DFT results

Q: What does PBEsol give for CsKZnS₂O₆ (No. 160)?
A: The mean atomic volume is 15.2 Å^3/atom.

Q: What does LDA give for cubic Ag₂O (No. 224)?
A: The mean atomic volume is 16.6 Å^3/atom.
Experiment gives it a volume of 17.98 Å³/atom (diffraction).

Q: What does PBE give for HfNbO₄ (No. 123)?
A: The mean atomic volume is 10.7 Å^3/atom.

Task: estimate the PET-OMAD-S (machine-learned potential) result for Cu₂SnS₃ (No. 9).
Answer: mean atomic volume 19.5 Å^3/atom
Experimentally, it has a volume of 20.11 Å³/atom (diffraction).

Q: What does PBEsol give for TiPdGe (No. 189)?
A: The mean atomic volume is 15.2 Å^3/atom.
In experiments on TiPdGe (P-62m), the volume is 15.52 Å³/atom (293 K, diffraction).

Task: estimate the PBEsol result for L10 FeNi (No. 123).
Answer: mean atomic volume 10.8 Å^3/atom
In experiments on it, the volume is 11.49 Å³/atom (diffraction).

Task: estimate the r²SCAN result for B2 NiAl (Pm-3m).
Answer: mean atomic volume 11.7 Å^3/atom
As measured, it has a volume of 11.96 Å³/atom (diffraction).

Q: What does PBE give for MgCdZn₂O₄ (No. 139)?
A: The mean atomic volume is 11.0 Å^3/atom.

Q: What does PBEsol give for ordered InSe₀.₁₂₅S₀.₈₇₅ (No. 8)?
A: The mean atomic volume is 23.3 Å^3/atom.

Task: estimate the r²SCAN+rVV10 result for BN (No. 187).
Answer: mean atomic volume 8.7 Å^3/atom
Measurements on BN (F-43m) find a volume of 5.91 Å³/atom (diffraction).

Task: estimate the LDA result for Sb₄SeS₃Te₂ (No. 6).
Answer: mean atomic volume 26.3 Å^3/atom

Q: What does LDA give for MoSeTe (No. 12)?
A: The mean atomic volume is 22.4 Å^3/atom.

Q: What does PBE give for rock-salt InN (Fm-3m)?
A: The mean atomic volume is 13.4 Å^3/atom.
In experiments on InN (P63mc), the volume is 15.39 Å³/atom (diffraction).

Q: What does PBE give for ordered GaP₀.₅Sb₀.₅ (No. 31)?
A: The mean atomic volume is 25.1 Å^3/atom.

Task: estimate the PBEsol result for CO₂ (No. 180).
Answer: mean atomic volume 8.1 Å^3/atom
Experiment gives CO2 (Pa-3) a volume of 14.82 Å³/atom (150 K, diffraction).

Task: estimate the PBE+D3(BJ) result for Re₃WS₆Se₂ (No. 156).
Answer: mean atomic volume 17.7 Å^3/atom

Q: What does LDA give for Ba2ZrTiO6 (Fm-3m)?
A: The mean atomic volume is 13.3 Å^3/atom.

Q: What does PBEsol give for Cd₂V₂O₇ (No. 12)?
A: The mean atomic volume is 14.0 Å^3/atom.
Experimentally, Cd2V2O7 (P-1) has a volume of 12.79 Å³/atom (296 K, diffraction).

Q: What does PBE give for Y₂ScNbO₇ (No. 8)?
A: The mean atomic volume is 16.1 Å^3/atom.

Task: estimate the PBE result for ordered Al₀.₇₅Ga₀.₂₅As (No. 215).
Answer: mean atomic volume 23.6 Å^3/atom

Task: estimate the PBEsol+D4 result for ordered Zn₀.₅Cd₀.₅O (No. 123).
Answer: mean atomic volume 11.3 Å^3/atom

Q: What does PET-OMat-S (machine-learned potential) give for Al₂In₂PAs₂Sb (No. 65)?
A: The mean atomic volume is 22.0 Å^3/atom.

Q: What does SevenNet-l3i5 (machine-learned potential) give for orthorhombic PtSi (Pnma)?
A: The mean atomic volume is 15.4 Å^3/atom.
Measurements on it find a volume of 14.95 Å³/atom (diffraction).

Task: estimate the PET-OMat-S (machine-learned potential) result for ordered CdSe₀.₇₅Te₀.₂₅ (No. 8).
Answer: mean atomic volume 31.5 Å^3/atom

Q: What does PBE give for BaCoNiAs₂ (No. 119)?
A: The mean atomic volume is 20.2 Å^3/atom.

Task: estimate the PBEsol result for ErTaO₄ (No. 119).
Answer: mean atomic volume 14.5 Å^3/atom
In experiments on ErTaO4 (P2/c), the volume is 12.17 Å³/atom (diffraction).

Q: What does PET-OMAD-S+D3(BJ) (machine-learned potential) give for Zn₂In₂S₅ (No. 186)?
A: The mean atomic volume is 20.9 Å^3/atom.
Measurements on Zn2In2S5 (R3m) find a volume of 22.00 Å³/atom (diffraction).

Q: What does PBEsol give for Mg4ZnO5 (I4/m)?
A: The mean atomic volume is 9.4 Å^3/atom.

Q: What does PBE give for YInScAlO6 (R3)?
A: The mean atomic volume is 11.8 Å^3/atom.

Task: estimate the PET-OMAD-S (machine-learned potential) result for Hf₂Zr₃C₂N₃ (No. 71).
Answer: mean atomic volume 12.0 Å^3/atom

Task: estimate the PBEsol result for SnSi₂ (No. 8).
Answer: mean atomic volume 24.4 Å^3/atom

Q: What does r²SCAN give for ordered Si₀.₃₇₅Ge₀.₆₂₅ (No. 215)?
A: The mean atomic volume is 21.7 Å^3/atom.